First-principles data

With PET-OMAD-S (machine-learned potential), we obtain for GaIn2P3 (No. 119) a volume per atom of 23.6 Å^3/atom.

Calculations on Sn2Si4C3Ge3 (No. 8) (ε_biax = -1.2% in the (010) plane) with r²SCAN yield a volume per atom of 16.8 Å^3/atom.

With DFT-LDA, we obtain for Sc2YInO6 (No. 8) a volume per atom of 12.6 Å^3/atom.

Calculations on TiTaMo (No. 74) with EAM (force field) yield a volume per atom of 17.7 Å^3/atom.

In the lab, TlI (Cmcm) shows a volume of 38.86 Å³/atom (diffraction). With rev-vdW-DF2, we obtain for orthorhombic TlI a volume per atom of 39.1 Å^3/atom.

As measured, LuAuSn (F-43m) at ambient pressure has a volume of 23.58 Å³/atom (diffraction). With r²SCAN, we obtain for LuAuSn (No. 216) (at 3 GPa) a volume per atom of 23.3 Å^3/atom.

Calculations on NbSe2F (No. 123) with SevenNet-l3i5 (machine-learned potential) yield a volume per atom of 26.4 Å^3/atom.

Measurements on TiNi (P21/m) at ambient pressure find a volume of 13.64 Å³/atom (diffraction). Calculations on B2 TiNi (at 9 GPa) with EAM (force field) yield a volume per atom of 13.3 Å^3/atom.

With GGA-PBEsol, we obtain for NaLiAl2O4 (C2/m) a volume per atom of 8.9 Å^3/atom.

With GGA-PBEsol, we obtain for Cs2PdI6 (No. 139) (ε_biax = -1% in the (001) plane) a volume per atom of 38.5 Å^3/atom.

With GFN1-xTB (tight binding), we obtain for V2CN (No. 123) (ε_biax = -2.4% in the (110) plane) a volume per atom of 8.2 Å^3/atom.

With GGA-PBE, we obtain for MnFePd3Ni3 (No. 38) a volume per atom of 13.1 Å^3/atom.

Calculations on In2Ga2N3As (Pm) (+1.5% uniaxial strain along [100]) with GFN1-xTB (tight binding) yield a volume per atom of 17.1 Å^3/atom.

Calculations on W2Sn2S5Te3 (No. 156) (ε_biax = +0.5% in the (0001) plane) with rev-vdW-DF2 yield a volume per atom of 22.9 Å^3/atom.

With GGA-PBE, we obtain for Cr6Cu2CN (No. 225) a volume per atom of 11.0 Å^3/atom.

With SevenNet-l3i5 (machine-learned potential), we obtain for Na3VO4 (No. 121) a volume per atom of 15.5 Å^3/atom.